[DFT (PBE)] BaSrHf2O6 [P4/mmm]: calculated band gap = 3.70 eV
[DFT (PBEsol)] CrGa4 [Im-3m]: density = 6.323 g/cm³, mean distance to the nearest neighbour = 2.416 Å, lattice constant a = 5.581 Å, mean distance from the Cr site to its 8 nearest neighbours = 2.416 Å; vs observed: a = 5.64 Å (PtHg4 type)
[GFN1-xTB (tight binding)] trigonal Re1 S6 Se2 W3 [P3m1] (remark: doubtful: it relaxed to a cell whose proportions differ from the given one's by over 8%): bulk modulus = 54 GPa
[DFT (PBE)] rhombohedral Mg1 O6 Zn1 Zr2 [R3] (remark: doubtful): lattice constant c = 14.47 Å
[DFT-LDA] In3Te4 [R-3m], +1.6% biaxial strain in the (0001) plane: calculated band gap = 0.00 eV
[DFT (PBEsol)] hexagonal Co7 Ir1 [P-6m2], +3% biaxial strain in (0001), no Poisson relaxation: net moment = 1.51 μB/atom
[MACE-MPA-0+D3(BJ) (machine-learned potential)] tetragonal CsAuI3 [I4/mmm], +1.2% biaxial strain in the (100) plane: energy relative to the unstrained cell = 0.805 meV/atom, mean in-plane stress, positive in tension = 0.252 GPa
[PET-OMat-S (machine-learned potential)] Hg2ZnSTe2 [P3m1]: elastic constant C44 = 13.79 GPa, Poisson's ratio (Hill average) = 0.369, longitudinal speed of sound in a polycrystal = 2.822 km/s, transverse speed of sound in a polycrystal = 1.287 km/s, elastic Debye temperature = 137.2 K
[r2SCAN meta-GGA] Zr2CSn MAX phase, biaxially strained by +1.5% in the (0001) plane: density of states within about 0.2 eV of the Fermi level = 0.360 states/eV per atom, energy relative to the unstrained cell = 6.331 meV/atom, mean in-plane stress, positive in tension = 3.817 GPa
[DFT (PBE)] rhombohedral C2 Ta1 V1 [R-3m], biaxially strained by +0.5% in the (0001) plane: volume = 10.2 Å³/atom
[r2SCAN meta-GGA] cubic Cl6 Cs2 Re1 [Fm-3m]: bulk modulus = 13 GPa
[r2SCAN+D3(BJ)] cubic Br1 Cu1 [Fm-3m]: calculated band gap = 0.57 eV; vs observed: Br1 Cu1 (F-43m): band gap 2.94 eV (298 K)
[SevenNet-l3i5 (machine-learned potential)] Ce2YLuO6 [P3m1]: bulk modulus = 119 GPa
[MACE-MPA-0 (machine-learned potential)] orthorhombic Si2 Ti1 Zr1 [Pmmm]: bulk modulus = 116 GPa
[DFT-LDA] monoclinic Al1 Ga1 N5 Sc3 [Cm], constrained to the In3GaAlN5 lattice: mean electron mass = 0.39 m_e
[PBE0@PBE] InAlGa2O6 [R3]: calculated smallest direct gap = 4.862 eV
[rVV10] trigonal S4 Sn1 Ti1 [P3m1] (remark: doubtful: it includes the strain energy of another functional's geometry): energy of formation = -0.92 eV/atom
[DFT (PBEsol)] Mg4CuGaO6 [P2/m]: calculated band gap = 0.49 eV
[PBE+D3(BJ)] trigonal Te, pressurized to 8 GPa: volume = 27.1 Å³/atom; vs observed: Te (P3121) at ambient pressure: volume 33.94 Å³/atom (diffraction)
[r2SCAN+D4] trigonal Ag3 Rb5 [P3m1]: calculated band gap = 0.00 eV
[PET-OMat-S (machine-learned potential)] tetragonal Cu2 S4 Sn1 Zn1 [I-4], biaxially strained by -1.6% in the (001) plane: energy relative to the unstrained cell = 2.563 meV/atom, mean in-plane stress, positive in tension = -1.272 GPa
[DFT (PBEsol)] tetragonal Si3 Sr5 [I4/mcm], biaxially strained by +1.5% in the (001) plane (remark: doubtful): density of states within about 0.4 eV of the Fermi level = 0.500 states/eV per atom
[WC] tetragonal Sb1 Sn1 [P4/mmm], [110] axis strained uniaxially by +1.5% (remark: doubtful): mean Fermi velocity = 11.86 10⁵ m/s
[DFT-LDA] trigonal S3 Se1 Sn1 W1 [P3m1] (remark: doubtful: it includes the strain energy of another functional's geometry): energy of formation = -0.53 eV/atom
[DFT (PBE)] FeSi-type RhGe (remark: doubtful): density of states within about 0.2 eV of the Fermi level = 0.210 states/eV per atom
[PET-OMat-S (machine-learned potential)] L12 Cu3Ag [Pm-3m], biaxially strained by +2% in the (001) plane: energy relative to the unstrained cell = 2.602 meV/atom, mean in-plane stress, positive in tension = 1.446 GPa
[DFT (PBE)] Ga3AlPAs3 [Amm2], -1.6% uniaxial strain along [010]: longest distance from Al to its first shell of neighbours = 2.456 Å, mean transverse strain = 0.355 %
[DFT (PBE)] trigonal Mg1 O2 Zn1 [P3m1], [1-100] axis strained uniaxially by -1.5% (remark: without LO-TO splitting): top optical phonon = 520 cm-1
[B3LYP] MgScSe2I [P2/m], on the lattice of MgAlSe2I: calculated band gap = 2.39 eV
[DFT (PBE)] KBBF (KBe2BO3F2), biaxially strained by -2.25% in the (0001) plane: volume = 12.2 Å³/atom; vs observed: unstrained KBe2BO3F2 (R32): volume 11.78 Å³/atom (diffraction)
[DFT-LDA] Sb2 Te3, 2D sheet, uniaxial strain of +1.6% parallel to the shortest primitive vector, no Poisson relaxation: lowest optical phonon at the zone centre (negative if imaginary) = 50.05 cm⁻¹
[r2SCAN meta-GGA] SnSiC2 [R3m]: density of states within about 0.2 eV of the Fermi level = 0.060 states/eV per atom